Task: estimate the PBEsol result for hexagonal AgZr2C in P63/mmc, no. 194 ((0001)-plane biaxial strain: +0.5%).
Answer: volume per atom 17 Å³/atom

Task: estimate the PBE result for tetragonal Ni7FeMn6 in P4/mmm, no. 123 ((001)-plane biaxial strain: -3%).
Answer: volume per atom 12 Å³/atom

Q: What does PBEsol give for Ba2AuSbS4 in Pmmm (at 0.5 GPa)?
A: The volume per atom is 27 Å³/atom.

Task: estimate the PBE+U result for monoclinic NiSrBaO3 in C2/c, no. 15.
Answer: volume per atom 16 Å³/atom

Q: What does PBE give for rhombohedral Al6C3N2 in R-3m, no. 166?
A: The volume per atom is 11 Å³/atom.
In experiments on it, the volume is 11.08 Å³/atom (diffraction).

Q: What does PBE give for 211 MAX phase AlNb2C (under 12 GPa pressure)?
A: The volume per atom is 14 Å³/atom.

Task: estimate the PBE result for hexagonal Zr3C in P6322, no. 182.
Answer: volume per atom 19 Å³/atom

Q: What does PET-MAD-S 1.6 (machine-learned potential) give for rhombohedral Sb?
A: The volume per atom is 32 Å³/atom.
In the lab, it shows a volume of 29.96 Å³/atom (4 K, diffraction).

Q: What does PET-OMat-S (machine-learned potential) give for GeSi2N4 in P21/m?
A: The volume per atom is 11 Å³/atom.

Task: estimate the LDA result for wurtzite MgTe in P63mc.
Answer: volume per atom 33 Å³/atom
When it is measured, the volume is 33.00 Å³/atom (diffraction).

Q: What does PET-OMat-S (machine-learned potential) give for tetragonal TiZrPb2O6 in P4mm, no. 99 (+1.6% strain applied along the [100] axis)?
A: The volume per atom is 14 Å³/atom.

Q: What does PBE give for tetragonal Pb2SnGe3 in I-4m2, no. 119 ((001)-plane biaxial strain: +0.75%)?
A: The volume per atom is 33 Å³/atom.

Task: estimate the r²SCAN result for β-Mg2Si.
Answer: volume per atom 21 Å³/atom
In experiments on Mg2Si (Fm-3m), the volume is 21.22 Å³/atom (diffraction).

Q: What does PBE give for cuprite-type Ag2O in Pn-3m, no. 224?
A: The volume per atom is 19 Å³/atom.
Experimentally, it has a volume of 17.98 Å³/atom (diffraction).

Q: What does r²SCAN give for tetragonal TiSrO3 in I4/mcm, no. 140?
A: The volume per atom is 12 Å³/atom.
Experiment gives it a volume of 11.84 Å³/atom (diffraction).

Task: estimate the RPBE result for trigonal InCuAg in P3m1, no. 156.
Answer: volume per atom 19 Å³/atom

Task: estimate the PBEsol result for hexagonal Ga2Mn3Lu3Si in P-6, no. 174 (FM spin arrangement).
Answer: volume per atom 17 Å³/atom
Experiment gives Ga2Mn3Lu3Si (P-62m) a volume of 18.78 Å³/atom (diffraction).

Q: What does PBEsol give for Co2PdFe in P21/m (-1.5% biaxial strain in the (001) plane)?
A: The volume per atom is 12 Å³/atom.

Task: estimate the MACE-MPA-0 (machine-learned potential) result for rhombohedral SnHfZn2O6 in R3, no. 146 ((11-20)-plane biaxial strain: -0.8%).
Answer: volume per atom 12 Å³/atom

Q: What does vdW-DF-cx give for monoclinic NiPS3 in C2/m, no. 12 (+3% strain applied along the [100] axis) (remark: not the ground state; doubtful)?
A: The volume per atom is 18 Å³/atom.

Task: estimate the rigid-ion Morse (force field) result for MgCoO2 in Cm (remark: not the ground state).
Answer: volume per atom 12 Å³/atom

Task: estimate the vdW-DF-cx result for tetragonal Y2AsPSe8 in I-4m2, no. 119.
Answer: volume per atom 29 Å³/atom

Q: What does PBE give for 3C-Ag?
A: The volume per atom is 18 Å³/atom.
In the lab, Ag (Fm-3m) shows a volume of 17.06 Å³/atom (diffraction).

Q: What does PBEsol give for monoclinic Ni3Co2Mn in C2/m, no. 12?
A: The volume per atom is 11 Å³/atom.

Q: What does r2SCAN+rVV10 give for monoclinic Pt3HfTe8 in C2/m, no. 12 (remark: doubtful: it relaxed to a cell whose proportions differ from the given one's by over 8%)?
A: The volume per atom is 28 Å³/atom.

Q: What does LDA give for cubic SnAgLi2 in F-43m, no. 216?
A: The volume per atom is 16 Å³/atom.
In the lab, SnAgLi2 (F-43m) shows a volume of 17.58 Å³/atom (diffraction).

Task: estimate the PBE result for Cd2SeS in P-4m2 (+0.75% biaxial strain in the (001) plane).
Answer: volume per atom 28 Å³/atom

Task: estimate the PBE+D3(BJ) result for monoclinic AlInSe2Te in Cm, no. 8 (+1.5% strain applied along the [100] axis).
Answer: volume per atom 26 Å³/atom

Task: estimate the r²SCAN result for orthorhombic Hf7ZrSi8 in Pmmm, no. 47 (under 16 GPa pressure).
Answer: volume per atom 16 Å³/atom

Task: estimate the SevenNet-l3i5 (machine-learned potential) result for HfGe3O8 in Pm.
Answer: volume per atom 15 Å³/atom

Q: What does PBE give for CuAu-ordered GaAlN2 in P-4m2 (+3% uniaxial strain along [001])?
A: The volume per atom is 11 Å³/atom.

Task: estimate the PBEsol result for cubic VN.
Answer: volume per atom 9 Å³/atom
As measured, it has a volume of 8.82 Å³/atom (293 K, diffraction).